Crystal; Symmetry; System; Method; Remark; Result; observed
NbMo2HfS8; P-6m2; -; PBE+D3(BJ); -; density of states within about 0.4 eV of the Fermi energy 0.285 states/eV per atom; -
Mo3ReS8; Pmm2; -3% biaxial strain in the (010) plane, other dimensions held; r2SCAN+D3(BJ); -; "density of states within about 0.4 eV of the Fermi energy 0.216 states/eV per atom; elastic strain energy 26.55 meV per atom; mean in-plane stress σ∥ (positive = tensile) -8.336 GPa"; -
O4 Ta1 W1; P-421m; -; DFT (LDA); -; density of states within about 0.4 eV of the Fermi energy 0.372 states/eV per atom; -
CdCuAl4O8; F-43m; -; DFT-PBE; doubtful; "density of states within about 0.4 eV of the Fermi energy 0.244 states/eV per atom; spin polarization P close to the Fermi level -76.76 %"; -
C7 Ge1 Pb2 Si6; P3m1; (0001) biaxial strain, ε = -3.6%; rVV10; -; density of states within about 0.4 eV of the Fermi energy 0.172 states/eV per atom; -
ordered Sn0.5Ge0.5Se2; C2; -; PBE+D3(BJ); doubtful; density of states within about 0.4 eV of the Fermi energy 0.238 states/eV per atom; -
ordered Hf0.625Ti0.375N; C2/m; -; AM05; -; density of states within about 0.4 eV of the Fermi energy 0.354 states/eV per atom; -
Co6 Ge6 Zr1; P6/mmm; -; DFT-PBE; -; density of states within about 0.4 eV of the Fermi energy 0.767 states/eV per atom; -
NbTi3O8; Pmm2; +4.5% biaxial strain in the (100) plane, other dimensions held; LAK; -; density of states within about 0.4 eV of the Fermi energy 0.574 states/eV per atom; -
RhPtPb4; Cmme; +2% uniaxial strain along [100]; DFT (LDA); doubtful; density of states within about 0.4 eV of the Fermi energy 0.533 states/eV per atom; -
Ge5 Na1; P-421m; -; DFT (r2SCAN); -; density of states within about 0.4 eV of the Fermi energy 0.174 states/eV per atom; -
CuAl2-type CrSb2; I4/mcm; no spin; DFT (LDA); -; density of states within about 0.4 eV of the Fermi energy 1.120 states/eV per atom; -
CdS; P-6m2; -; DFT (r2SCAN); -; density of states within about 0.4 eV of the Fermi energy 0.102 states/eV per atom; -
C3 Ta2; Pnma; -; DFT-PBE; -; density of states within about 0.4 eV of the Fermi energy 0.230 states/eV per atom; -
L10 CoPt; -; ferromagnetic order; DFT-PBEsol; -; "density of states within about 0.4 eV of the Fermi energy 1.169 states/eV per atom; spin polarization P close to the Fermi level -63.59 %; maximum spin magnetic moment on a single atom 2.004 μB"; CoPt (P4/mmm): ordered moment 1.7 μB (for Co, on a powder)
Cr2 Cu1 S4; Fd-3m; initial structure: Fd-3m; DFT (LDA); -; "density of states within about 0.4 eV of the Fermi energy 0.464 states/eV per atom; spin polarization P close to the Fermi level 76.91 %; maximum spin magnetic moment on a single atom 2.638 μB"; -